* La5NS4 [R-3m]: SevenNet-0 (machine-learned potential) elastic modulus C44 44.30 GPa, isotropic Poisson ratio (VRH) 0.347, longitudinal sound velocity vl (polycrystalline) 4.660 km/s, transverse sound velocity vt of the polycrystalline aggregate 2.258 km/s, elastic-constant Debye temperature TD 262.1 K
* barium bismuth oxide (BaBi2O4) [R-3m]: SevenNet-0+D3(BJ) (machine-learned potential) V/N 21 Å^3/atom
* F3Ge3O4P [P1]: PBEsol εs 13
* LaHf2Zn9 intermetallic [R-3m], point defect V(Zn)[0] (site 2 of 3), 36-atom cell: r2SCAN mean outward displacement of first-shell atoms from the defect site 0.000 Å, largest displacement of a host atom 0.200 Å
* Co3Al [Fm-3m], Ir substituting for Co (next to 4 Al and 4 Co), 1 in 24: SOGGA (remark: doubtful: it includes the strain energy of another functional's geometry) substitution energy E_sub -0.1 eV
* WSi2C3 [Imm2], (010) surface, 9.6 Å film: r2SCAN E_vac − EF 5.4 eV
* Zr3TiTe8 [R-3m]: SCAN+rVV10 electronic density of states near the Fermi level (within about 0.4 eV) 0.302 states/eV per atom
* YAgS2 [Pnma], neutral Ag vacancy, 32-atom cell, from the pure elements: LDA (remark: doubtful: it includes the strain energy of another functional's geometry) defect formation energy 1.2 eV
* Ag2SbSnTe4 [P2/m], point defect Te(Sb)[0], 32-atom cell, from the pure elements: MS0 (remark: doubtful: it includes the strain energy of another functional's geometry) defect formation energy 0.3 eV
* RbAlO2 [I-42d], (110) surface, 7.9 Å film: HSE12s computed bandgap energy 4.5 eV
* LaPdCd [P-62m], (10-10) surface, 6.6 Å film: vdW-DF-cx electronic density of states near the Fermi level (within about 0.2 eV) 0.869 states/eV per atom
* nickel gold arsenide (NiAu3As8) [R-3], point defect Pd(Au), 8.33% Pd: PBEsol electronic density of states near the Fermi level (within about 0.4 eV) 0.405 states/eV per atom
* indium titanium oxide (In2TiO5) [Cmcm], point defect Ti(i)[0], 32-atom cell, from the pure elements: LDA (remark: doubtful: it includes the strain energy of another functional's geometry) defect formation energy -0.8 eV
* KLaIn2Cl6 [R3], Br substituting for Cl (site 2 of 2), 1 in 18: HSE06 (remark: doubtful: it includes the strain energy of another functional's geometry) substitution energy E_sub 0.3 eV
* BiLaSbY [R3m]: PBEsol elastic modulus C33 83.41 GPa, elastic modulus C44 49.33 GPa, isotropic Poisson ratio (VRH) 0.271
* scandium iridium boride (Sc2Ir6B) [Fm-3m], (111) face, 18.4 Å film: HSE06 E_vac − EF 5.2 eV
* L12 In3Yb: r2SCAN unit-cell parameter a 4.604 Å, ρ_calc 8.804 g cm⁻³, average nearest-neighbor distance 3.256 Å, minimum atomic pair distance r_min 3.256 Å; vs lab value: a = 4.611 Å (diffraction)
* TiAl6 intermetallic [C2/m], point defect V(Al)[0] (next to 12 Al), 56-atom cell: r2SCAN mean outward displacement of first-shell atoms from the defect site -0.014 Å, largest displacement of a host atom 0.070 Å
* hafnium titanium niobium nitride (HfTi5Nb2N8) [I4/mmm]: PET-OMat-S (machine-learned potential) E_form -1.6 eV/atom
* NaBa2RuO6, (110) film, about 12 Å thick, with S for the outermost O: r2SCAN E_vac − EF 5.0 eV
* CrIr intermetallic [P4/mmm], (101) face, 8.6 Å film: r2SCAN (remark: doubtful: the cells may be in different spin or electronic states, so their differences needn't come from the stated change) electronic density of states near the Fermi level (within about 0.2 eV) 0.971 states/eV per atom
* CoSe [R-3m]: HSE06 computed bandgap energy 0.0 eV
* Cd2MgSeTe2 [P3m1], point defect V(Mg)[0] (next to 3 Se and 1 Te), 36-atom cell, from the pure elements: MACE-MPA-0 (machine-learned potential) defect formation energy 2.5 eV
* CoPS [Pmn21], (110) surface, 13.3 Å film: HSE06 computed minimum direct energy gap 1.144 eV
* YCuSi [P63/mmc], (11-20) surface, 6.1 Å film: HSE06 E_vac − EF 4.2 eV
* CuBC4N4 [P-43m], Cl substituting for N, 1 in 16: SevenNet-0+D3(BJ) (machine-learned potential) substitution energy E_sub 1.8 eV
* Ag3PO4 [P-1], Co substituting for Ag (4-fold site), 1 in 12: PBEsol (remark: doubtful: the moment doesn't fit the electron count, so bands are partly filled on this k-mesh) total spin magnetic moment of the cell 2.423 Bohr magnetons, maximum spin magnetic moment on a single atom 2.160 Bohr magnetons
* W5S7Se3, Te substituting for S (site 3 of 7) in a sheet, 1 in 14: LDA (remark: doubtful) ionization energy 5.7 eV
* YZrMo4 intermetallic [F-43m], point defect Hf(Zr), 1 in 4: HISS+SOC electronic density of states near the Fermi level (within about 0.4 eV) 0.718 states/eV per atom
* titanium tantalum germanide (TiTaGe) [I4/mmm], point defect V(Ta)[0], 30-atom cell, from the pure elements: HSE06 (remark: doubtful: it includes the strain energy of another functional's geometry) defect formation energy 1.6 eV
* WCo2Ni intermetallic [I-4m2], (100) face, 3.5 Å film: r2SCAN surface energy 2.9 J m-2
* delta1-MoN, point defect Zn(Mo), 5.56% Zn: r2SCAN+D3(BJ) electronic density of states near the Fermi level (within about 0.4 eV) 0.493 states/eV per atom